Calculated properties

Compound & Space group & System & Theory & V/N [A^3/atom] & measured \\
\hline
spinel trinickel tetrasulfide & - & - & LDA & 14 & volume = 16.05 Å³/atom (diffraction) \\
CuAuSn & I4/mmm & +2% biaxial strain in the (001) plane & r²SCAN+SOC & 18 & - \\
Hf$_{5}$Ge$_{3}$ & P6$_{3}$/mcm & - & PBEsol & 19 & - \\
In$_{2}$Ga$_{3}$P$_{4}$As & Cm & +1% uniaxial strain along [100] & HSE06 & 23 & - \\
RuCo$_{4}$Al$_{5}$ & Cmmm & -0.8% biaxial strain in the (001) plane & r2SCAN & 12 & - \\
Al$_{4}$PAsSb$_{2}$ & Amm2 & at 1 GPa & PBEsol & 25 & - \\
C$_{7}$H$_{8}$S & P2$_{1}$ & +2.4% biaxial strain in the (010) plane & rVV10 & 10 & - \\
SrYNaSe$_{3}$ & Cmcm & - & PET-OMAD-S (machine-learned potential) & 26 & - \\
AuPd$_{2}$In$_{2}$ & I4mm & - & r2SCAN & 19 & - \\
MgSnCl$_{6}$ & P312 & - & r2SCAN & 23 & - \\
Zr$_{2}$MnIr$_{2}$CuAl$_{2}$ & Fmm2 & +1.5% biaxial strain in the (100) plane & r2SCAN & 15 & - \\
Cd$_{3}$N$_{2}$ (cadmium nitride) & C2/m & - & MACE-MPA-0 (machine-learned potential) & 16 & - \\
KLiNb$_{2}$S$_{6}$ & R3 & +1% biaxial strain in the (10-10) plane & PBEsol & 25 & - \\
In3PSb2 & P4/mmm & - & PBEsol & 24 & - \\
Mg4Cd4S7Se & P3m1 & - & r2SCAN & 24 & - \\
LaAlSe$_{3}$ & R$\bar{3}$c & - & HSE06 & 24 & - \\